Simulation summary

ScNbO$_{4}$ (space group Cmmm, No. 65) (+3.6% shear deformation between [100] and [001]) was studied in GW (G₀W₀@LDA), where its calculated lowest direct bandgap equals 3.640 eV. As measured, unstrained ScNbO4 (monoclinic wolframite-type, P2/c) has a band gap of 4.8 eV (powder, UV-vis diffuse reflectance).